Calculated properties

According to Stillinger-Weber (force field), ordered CdS0.75Se0.25 (Cm, #8) has a cell volume per atom of 25.5 Å^3/atom.

At the DFT (LDA) level, ZnGeO3 (Amm2) (+1% uniaxial strain along [010]) shows a cell volume per atom of 13.8 Å^3/atom.

According to DFT (LDA), Mg3BN3 (P4/mmm, #123) has a calculated minimum direct band gap of 0.375 eV.

At the DFT (LDA) level, SrCaAg2Cu2Si4 (C222) shows a density of states N(E) averaged over approximately EF ± 0.2 eV of 0.302 states/eV per atom.

At the PBEsol+DMFT level, omega-Ti shows a largest paramagnetic-state d-shell local moment at long times of 0.141 Bohr magnetons, a largest instantaneous d-shell moment m_inst of 1.696 Bohr magnetons and a m*/m_band of 1.212.

At the MACE-MPA-0+D3(BJ) (machine-learned potential) level, Bi2OS2 (P4/nmm) (-1.5% biaxial strain in the (110) plane) shows a lowest zone-center optical phonon frequency (negative if imaginary) of 25.81 cm⁻¹.

According to DFT-r2SCAN, La3In2 (Immm, #71) (-2.4% (010) biaxial strain) has a density of states N(E) averaged over approximately EF ± 0.2 eV of 0.734 states/eV per atom, an E_strain of 8.002 meV/atom and an average in-plane stress (tensile positive) of -1.772 GPa.

At the r2SCAN+rVV10 level, ZnIn4P4S (R3m) shows a cell volume per atom of 24.4 Å^3/atom.

At the DFT-PBEsol level, RbLuTe2 (P63/mmc, #194) shows a C13 of 18.58 GPa, a C33 of 54.98 GPa, a C44 of 19.81 GPa, a νH of 0.250, a speed of sound (longitudinal, polycrystalline) of 2.994 km/s and a transverse acoustic velocity vT in polycrystalline form of 1.730 km/s.

According to PBE0, LiSb3O4Cl2 (Amm2, #38) (+3% (100) biaxial strain) (remark: without LO-TO splitting) has an ω_max(Γ) of 588 cm⁻¹.

According to DFT-PBEsol, KCN (Pmmn) has a cell volume per atom of 22.2 Å^3/atom.

According to B1WC, BeZnSe2 (P-4m2) (+2% uniaxial strain along [001], other dimensions held) has a calculated energy band gap of 3.22 eV.

According to DFT-HSE06, SrCuIn2Ge (I4mm, #107) (in the unit cell of SrAuIn2Ge) has a lowest zone-center optical phonon frequency (negative if imaginary) of 74.44 cm⁻¹.

At the DFT-r2SCAN level, Hf2GaC (R-3m) (on the lattice of Ti2GaC) shows a ρλ perpendicular to the c-axis of 11.47 10⁻¹⁶ Ω m² and a ρλ product along [001] of 20.40 10⁻¹⁶ Ω m².

At the rVV10 level, KGaSSe (R3m, #160) (in the unit cell of TlGaSSe) shows a calculated energy band gap of 0.00 eV.

According to DFT-HSE06, BaSe3 (Aea2, #41) has a calculated energy band gap of 1.42 eV. Experimentally, BaSe3 (P-421m) has a band gap of 1.6 eV (powder, optical absorption edge).

According to DFT-r2SCAN, Fe5Li (P4/mmm, #123) has a cell volume per atom of 12.5 Å^3/atom.

At the DFT-HSE06 level, BaAgAuF6 (C2, #5) (sheared by +6.75% between the [001] and [010] axes) shows a lowest zone-center optical phonon frequency (negative if imaginary) of 36.14 cm⁻¹.

According to DFT-HSE06, ordered W0.25Mo0.75Te2 (Imm2, #44) (-1.5% (010) biaxial strain) has a calculated energy band gap of 1.15 eV.

According to DFT-r2SCAN, TiAu2 (I4/mmm, #139) (uniaxially strained by +0.8% along [100]) has a c-axis length of 8.585 Å, a D_calc of 14.50 g/cc, a ⟨dNN⟩ of 2.808 Å, a minimum first-shell coordination distance d_min of Au of 2.808 Å, a distance from gold to the furthest atom in its first coordination sphere of 2.881 Å and an average strain perpendicular to the loading direction of -0.400 %. Experimentally, unstrained TiAu2 (I4/mmm) has c = 8.538 Å.

According to r2SCAN+D4, Ga2Sb2SeSTe4 (P2/m, #10) has a calculated energy band gap of 0.00 eV.

According to PET-OMAD-S (machine-learned potential), AuAgSn (P4/nmm, #129) has a bulk modulus B0 of 89 GPa.

At the DFT-PBEsol level, Ba3HfZr2O9 (P-3m1, #164) shows a polycrystalline shear modulus in the Voigt-Reuss-Hill approximation of 100.5 GPa, a Hill-averaged Young's modulus of 250.8 GPa, a C11 of 294.0 GPa, a C12 of 94.80 GPa and a C13 of 106.8 GPa.

At the DFT-r2SCAN level, Ti2AlRh (P4/mmm) (remark: without LO-TO splitting) shows an ω_max(Γ) of 367 cm⁻¹.